CGe4Si7 in Cm, neutral Si vacancy (site 1 of 7), 36-atom cell | GFN1-xTB (tight binding) | density of states within about 0.4 eV of the Fermi level 0.241 states/eV per atom
W2MoSi6 in C222, (001) surface, 13.2 Å film | DFT-r2SCAN | work function 4.20 eV
CoTe2 in Pa-3, (110) surface, 4.4 Å film | DFT-PBE | surface energy 0.56 J/m2
Zn3InGaO6 in R3m, F substituting for O (site 5 of 6), 16.7% F | DFT-PBEsol | lattice constant a 3.336 Å | lattice constant c 42.36 Å | mean distance from the doped site to its 4 nearest neighbours 2.357 Å | change in volume per atom 5.396 %
CuAuPtCo (110) in #25, 4.4 Å film | DFT-PBEsol | net moment 0.60 μB/atom
L12 InAg3, lead on the indium site (Pb_In), 1 in 8 | DFT-PBEsol | density of states within about 0.4 eV of the Fermi level 0.325 states/eV per atom
GeSi2C2Sn in #156 | rVV10 | density of states within about 0.4 eV of the Fermi level 0.118 states/eV per atom
NbVS4 in #6 | DFT (LDA) | density of states within about 0.2 eV of the Fermi level 0.953 states/eV per atom | largest spin moment on one atom 0.006 μB
In in I4/mmm | DFT (LDA) | density of states within about 0.2 eV of the Fermi level 0.439 states/eV per atom | mean Fermi velocity 15.04 10⁵ m/s
Au2Th in #191, neutral helium interstitial (He_i), 36-atom cell, Th-rich | DFT-r2SCAN | defect formation energy 2.07 eV
SnTiSe4 in #12, two-dimensional crystal, 2 layers | PBE+D3(BJ) | work function 5.70 eV
Na2PtH6 in Fm-3m | DFT-PBEsol | volume 10.5 Å³/atom
MnKCsH6 in #216 | DFT-PBEsol | shear modulus (Hill average) 5.94 GPa | Young's modulus (Hill average) 15.68 GPa | elastic constant C11 23.70 GPa | elastic constant C12 9.96 GPa | elastic constant C44 5.38 GPa | largest spin moment on one atom 2.997 μB
TiSiC2 in P3m1, neutral C-on-Si antisite (site 1 of 2), 32-atom cell | DFT-r2SCAN | mean outward shift of the defect site's first shell of neighbours -0.178 Å | largest shift of a host atom 0.181 Å
aluminum (Al) in #225, (001) facet, 16.1 Å film | r2SCAN+D3(BJ) | work function 4.24 eV; vs experiment: work function 4.41 eV (fcc, (001) face)
Pt4TeS3Se4 in #143, neutral missing selenium atom (v_Se) (site 1 of 2), 36-atom cell | DFT-PBEsol | mean outward shift of the defect site's first shell of neighbours -0.010 Å | largest shift of a host atom 0.076 Å
GeCSi2O8 in #143 | SevenNet-l3i5 (machine-learned potential) (remark: doubtful: the cell and its end members may not have kept one structure) | energy of mixing from GeSiO4 and CSiO4 in the P321 structure -71.19 meV/atom
Ni2Zr4N in #227, titanium on the zirconium site (Ti_Zr) (6-fold site), 1 in 16 | DFT-r2SCAN | density of states within about 0.4 eV of the Fermi level 0.886 states/eV per atom
MoWGe2Si2 in #8 | DFT-PBE | lattice constant a 8.722 Å | lattice constant b 3.281 Å | lattice constant c 6.562 Å | density 9.184 g/cm³ | mean distance to the nearest neighbour 2.642 Å | β of the conventional cell 112.1 °
β-lithium aluminide (110), 20.2 Å film | DFT-PBE | surface energy 0.72 J/m2
tin dioxide (SnO2), film, in (100) orientation,, about 12 Å thick | DFT-PBEsol | ionization energy 8.07 eV
LiAu3 in #221, palladium on the lithium site (Pd_Li), 25% Pd | DFT (LDA) | density of states within about 0.4 eV of the Fermi level 0.286 states/eV per atom
MgCaC2N4 (010) in #12, 5.2 Å film | DFT-PBEsol | calculated smallest direct gap 2.873 eV
2H-silver (0001), 9.5 Å film | vdW-DF-C09 | calculated band gap 0.00 eV; vs experiment: bulk Ag (Fm-3m): band gap 0 eV (a metal, no gap)